DFT results

When the magnesium vanadium fluoride MgV2F12 (P31c) is calculated with r2SCAN+U+rVV10, the mean atomic volume is 12 Å³ per atom.

We ran r2SCAN+rVV10 on UO2(SO4) (P-1) and found that its mean atomic volume is 15 Å³ per atom. Experimentally, UO2(SO4) (P21/c) has a volume of 15.08 Å³/atom (diffraction).

When Ruddlesden-Popper HfO4Sr2 is calculated with r²SCAN, the mean atomic volume is 15 Å³ per atom.

We ran r²SCAN on the iridium tin telluride Ir2SnTe (Pmmn) and found that its mean atomic volume is 20 Å³ per atom.

We ran r2SCAN+rVV10 on Li3TlGa2O6 (Pmc21) and found that its mean atomic volume is 11 Å³ per atom.

When cubic antiperovskite AsMg3N is calculated with r2SCAN+rVV10, the mean atomic volume is 15 Å³ per atom.

When Sr8Ca8Y7Ru8AsO48 (P1) is calculated with r²SCAN, the mean atomic volume is 13 Å³ per atom.

When the tungsten rhenium oxide WReO6 (C2) is calculated with r²SCAN, the mean atomic volume is 17 Å³ per atom.

We ran r²SCAN on the samarium ruthenium germanide SmRuGe (Pnma) and found that its mean atomic volume is 19 Å³ per atom. In experiments on SmRuGe (Pnma), the volume is 19.11 Å³/atom (diffraction).

We ran r2SCAN+rVV10 on AsBrCdSe2 (C2/m) and found that its mean atomic volume is 26 Å³ per atom.

We ran r²SCAN on the yttrium ruthenium tantalum oxide Y12RuTa3O28 (P2) and found that its mean atomic volume is 13 Å³ per atom.

We ran r2SCAN+rVV10 on Li9La2Mg3As7 (P-6) and found that its mean atomic volume is 19 Å³ per atom.